When triclinic Na<sub>6</sub>MgTi<sub>3</sub>Si<sub>2</sub>O<sub>8</sub>(PO<sub>4</sub>)<sub>4</sub> (space group P1) is calculated with G0W0 with the Bethe-Salpeter equation (from r²SCAN), the computed G0W0+BSE optical gap is 4.12 eV, the lowest zero-momentum exciton energy E<sub>X</sub> (G0W0/BSE) is 4.14 eV and the computed excitonic binding energy entering the optical bandgap is 1.52 eV.

When bixbyite In<sub>2</sub>O<sub>3</sub> is calculated with G0W0 with the Wannier-Mott model (from r²SCAN) (remark: with the binding by the Wannier-Mott model), the computed G0W0+BSE optical gap is 2.71 eV and the lowest zero-momentum exciton energy E<sub>X</sub> (G0W0/BSE) is 2.71 eV. Experimentally, it has an optical gap of 3.7 eV.

When L-Mg<sub>2</sub>NF is calculated with G0W0 with the Bethe-Salpeter equation (from r²SCAN) (remark: estimated for the indirect exciton, with the direct one at 4.43 eV), the computed G0W0+BSE optical gap is 4.33 eV.

When cubic SrTiO<sub>3</sub> is calculated with G0W0 with the Bethe-Salpeter equation (from r²SCAN) (remark: estimated for the indirect exciton, with the direct one at 3.85 eV), the computed G0W0+BSE optical gap is 3.44 eV. In the lab, it shows a band gap of 3.24 eV (powder, diffuse reflectance).

When β-GaS is calculated with G0W0 with the Wannier-Mott model (from r²SCAN) (remark: estimated for the indirect exciton, with the direct one at 3.00 eV, and with the binding by the Wannier-Mott model), the computed G0W0+BSE optical gap is 2.75 eV. In the lab, it shows a band gap of 2.59 eV (beta polytype, hexagonal, 77 K).

When trigonal Cs<sub>3</sub>Bi<sub>2</sub>I<sub>6</sub>Cl<sub>3</sub> (space group P-3m1) is calculated with G0W0 with the Bethe-Salpeter equation (from r²SCAN), the computed G0W0+BSE optical gap is 3.19 eV, the lowest zero-momentum exciton energy E<sub>X</sub> (G0W0/BSE) is 3.27 eV and the computed excitonic binding energy entering the optical bandgap is 0.25 eV. Experimentally, it has a band gap of 2.07 eV.

We ran G0W0 with the Bethe-Salpeter equation (from r²SCAN) on Ba2PdH4 (space group Pnma) and found that its computed G0W0+BSE optical gap is 2.32 eV, its lowest zero-momentum exciton energy E<sub>X</sub> (G0W0/BSE) is 2.40 eV and its computed excitonic binding energy entering the optical bandgap is 0.24 eV.

We ran G0W0 with the Bethe-Salpeter equation (from r²SCAN) on orthorhombic Ca<sub>2</sub>PO<sub>3</sub>N (space group Pnma) and found that its computed G0W0+BSE optical gap is 6.10 eV, its lowest zero-momentum exciton energy E<sub>X</sub> (G0W0/BSE) is 6.10 eV and its computed excitonic binding energy entering the optical bandgap is 0.55 eV.

We ran G0W0 with the Bethe-Salpeter equation (from r²SCAN) on monoclinic ZnMoO<sub>4</sub> (space group P2/c) and found that its computed G0W0+BSE optical gap is 3.28 eV, its lowest zero-momentum exciton energy E<sub>X</sub> (G0W0/BSE) is 3.28 eV and its computed excitonic binding energy entering the optical bandgap is 0.37 eV. Measurements on ZnMoO4 (P2/c) find an optical gap of 3.17 eV (at an unstated temperature, by optical absorption, on a powder of microcrystals).

We ran G0W0 with the Wannier-Mott model (from r²SCAN) on cubic In<sub>2</sub>Ge<sub>2</sub>O<sub>7</sub> (space group Fd-3m) (remark: with the binding by the Wannier-Mott model) and found that its computed G0W0+BSE optical gap is 3.30 eV and its lowest zero-momentum exciton energy E<sub>X</sub> (G0W0/BSE) is 3.39 eV. When In2Ge2O7 (C2/m) is measured, the band gap is 4.43 eV.

We ran G0W0 with the Wannier-Mott model (from r²SCAN) on cubic ordered In<sub>0.25</sub>Al<sub>0.75</sub>As (space group P-43m) (remark: with the binding by the Wannier-Mott model) and found that its computed G0W0+BSE optical gap is 2.43 eV and its lowest zero-momentum exciton energy E<sub>X</sub> (G0W0/BSE) is 2.43 eV.

We ran G0W0 with the Wannier-Mott model (from r²SCAN) on In3GaO6 (space group Ia-3) (remark: with the binding by the Wannier-Mott model) and found that its computed G0W0+BSE optical gap is 2.92 eV and its lowest zero-momentum exciton energy E<sub>X</sub> (G0W0/BSE) is 3.00 eV.